Computed values

When KSr2TaO5 (Immm, orthorhombic) is calculated with r²SCAN+rVV10, the average volume per atom is 16 Å³ per atom.
We ran r²SCAN+rVV10 on KMnSb (P4/nmm, tetragonal) and found that its average volume per atom is 29 Å³ per atom. When it is measured, the volume is 29.00 Å³/atom (diffraction).
We ran r²SCAN+rVV10 on SrHgC4 (P6/mmm, hexagonal) and found that its average volume per atom is 16 Å³ per atom.
We ran r²SCAN+rVV10 on HgGaAlTe4 (I-4, tetragonal) and found that its average volume per atom is 32 Å³ per atom.